| crystal | symmetry | case | lab value | method | remark | net magnetic moment [μB/atom] |
|---|---|---|---|---|---|---|
| diniobium carbide | - | slab cut parallel to the (10-10) plane, about 8 Å thick, with Ti for the outermost Nb | - | DFT (PBE) | - | 0.15 |
| tetragonal Ti2AgZn | P4/mmm | - | - | DFT-LDA | - | 0.00 |
| Sr2TiMnO6 | P4/mmm | - | - | r2SCAN meta-GGA | not the ground state | 0.30 |
| bcc Fe | Im-3m | (111) surface, 9.7 Å film | - | DFT (PBEsol) | - | 2.33 |
| ThCr2Si2-type LaCo2P2 | - | - | saturation moment per atom = 0.156 μB (tetragonal, magnetic measurement) | DFT (PBE) | - | 0.18 |
| CoFe | - | slab cut parallel to the (110) plane, about 8 Å thick | - | r2SCAN meta-GGA | - | 2.37 |
| TaNbMo2Ir4Si4 | Pm | - | - | DFT (PBE) | - | 0.09 |
| orthorhombic Mn2FeSn | Ama2 | - | Mn2FeSn (alloy, P63/mmc): saturation moment per atom = 1.045 μB (5 K, neutron powder diffraction) | DFT (PBE) | - | 1.37 |